Simulation summary

| compound | symmetry | system | functional | remark | highest-frequency Γ mode without LO–TO splitting [cm⁻¹] | expt. |
|---|---|---|---|---|---|---|
| Cu₃SbS₄ | P4̄3m, No. 215 | lattice parameters set to Cu₃AsS₄ values | PBEsol | without LO-TO splitting | 343 | Cu3SbS4 (I-42m): highest zone-centre phonon = 340 cm⁻¹ (nanostructure, micro-Raman) |
| Cu₂Ni₃La | P6/mmm, No. 191 | - | HSE06 | without LO-TO splitting | 284 | - |
| YLuInF7 | Amm2 | on the lattice of LuScInF7 | PBEsol | without LO-TO splitting | 575 | - |
| SnZnRh | F4̄3m, No. 216 | - | PET-OMAD-S (machine-learned potential) | without LO-TO splitting | 192 | - |
| Ni₂HfMg | Fm3̄m, No. 225 | - | SevenNet-0 (machine-learned potential) | without LO-TO splitting | 281 | - |
| Ga₂YLa | P4/mmm, No. 123 | - | PET-OMat-S (machine-learned potential) | without LO-TO splitting | 150 | - |
| CuPtMo₂ | Pmm2, No. 25 | - | PBEsol | without LO-TO splitting | 238 | - |
| ordered Sn₀.₃Si₀.₇ | I4̄m2, No. 119 | -0.5% (001) biaxial strain | r²SCAN | without LO-TO splitting | 470 | - |
| NbSiP | P4/nmm | +1.5% shear strain between [001] and [110] | HSE06 | without LO-TO splitting | 475 | - |
| Ta₂Si | I4/mcm, No. 140 | +2.4% biaxial strain in (110), no Poisson relaxation | PBEsol | without LO-TO splitting | 402 | - |
| Sr3Ti2ZrO9 | P-3m1 | -2.4% biaxial strain in the (0001) plane | PBEsol | without LO-TO splitting | 884 | - |
| GeSi5C2 | Amm2 | on the lattice of SnSi5C2 | r²SCAN | without LO-TO splitting | 734 | - |